r2SCAN+rVV10 predicts that the (100) facet of Sb2 Se2 Te1 (space group C2/m, monoclinic) has a surface energy per unit area of 0.2 J/m². r2SCAN+DMFT at 600 K gives Na5 Ni9 O16 (space group P2/m, monoclinic) a share of the density of states projected onto magnetic ions at the poorer edge of that gap of 6 %. DFT (r2SCAN) predicts that Sr2Rh2Si (space group C2/c) has a modulus of rigidity (G) of 24 GPa and an elastic modulus of 62 GPa. the RPA on the volume (on r2SCAN's orbitals) predicts that orthorhombic molybdenum nickel boride has a RPA equilibrium volume of 10.29 Å³/atom. Experimentally, it has a volume of 10.23 Å³/atom (diffraction). r2SCAN+rVV10 gives As1 Ga1 In1 P1 (space group Cc, monoclinic) a magnetic moment per atom of 0.0 μB per atom. DFT (r2SCAN) predicts that Fe2 Mn3 Si3 (space group P63/mcm, hexagonal) has a largest site-resolved magnetic moment of 3.20 μB, a spontaneous magnetization of 1.54 T, a modulus of the electron spin polarization P(EF) of 21.2 % and an energy change from FM to the most stable non-FM ordering of 18 meV per magnetic atom. DFT (r2SCAN) gives K2NiF4-type Sr2FeO4 (remark: the magnetic order is undecided) a magnetic moment per atom of 0.5 μB per atom. DFT (r2SCAN) predicts that Rb2Ba2O3 (space group R-3m) has a K0 of 14 GPa. DFT (r2SCAN) predicts that cesium tetrathioarsenate (space group I-43m, cubic) has a magnetic moment per atom of 0.0 μB per atom. DFT (r2SCAN) predicts that Mn3Zn5 (space group Cmmm) (remark: the magnetic order is undecided) has a magnetic moment per atom of 0.5 μB per atom. r2SCAN+rVV10 predicts that Ba2S3 (space group C2/m) has a modulus of rigidity (G) of 13 GPa and an elastic modulus of 36 GPa. DFT (r2SCAN) predicts that Ni3 Pd5 (space group P4/mmm, tetragonal) has a largest site-resolved magnetic moment of 1.07 μB, a spontaneous magnetization of 0.48 T, a modulus of the electron spin polarization P(EF) of 76 % and an energy change from FM to the most stable non-FM ordering of 16 meV per magnetic atom.